Calculated properties

| crystal | space group | experiment | method | result |
|---|---|---|---|---|
| tetragonal HfCdCu$_2$Se$_4$ | I-42m | - | r2SCAN meta-GGA | formation enthalpy -0.73 eV atom⁻¹ |
| K8Cu3O8 | C2/m | - | r2SCAN meta-GGA | density 3.46 g/cm3; energy relative to competing phases 47 meV atom⁻¹; cohesive energy 3.33 eV atom⁻¹ |
| cubic CdCsBr$_3$ | - | CdCsBr3 (P63/mmc): optical gap = 4.1 eV (experimental value quoted from earlier work) | HSE06 hybrid DFT | calculated E$_g$ 1.94 eV |
| Ho5CdIO12 | P1 | - | GGA-PBE | formation enthalpy -2.59 eV atom⁻¹ |
| rhombohedral Cr$_4$Fe$_9$Mg$_3$O$_{24}$ | R3 | - | r2SCAN meta-GGA | average volume per atom 9.8 Å³ per atom |
| monoclinic Sr$_3$SeCl$_4$ | P2$_1$/m | - | GGA-PBE | formation enthalpy -2.39 eV atom⁻¹ |
| trigonal Au$_3$Cs$_5$TeO$_3$ | P-3m1 | - | HSE06 under pressure (with r2SCAN's cells and pressures) | volume deformation potential a$_V$ of the smallest direct HSE06 gap 2.08 eV |
| BiScO2Cl2 | P4mm | - | r2SCAN+rVV10 | density 5.75 g/cm3; energy relative to competing phases 92 meV atom⁻¹; cohesive energy 4.82 eV atom⁻¹ |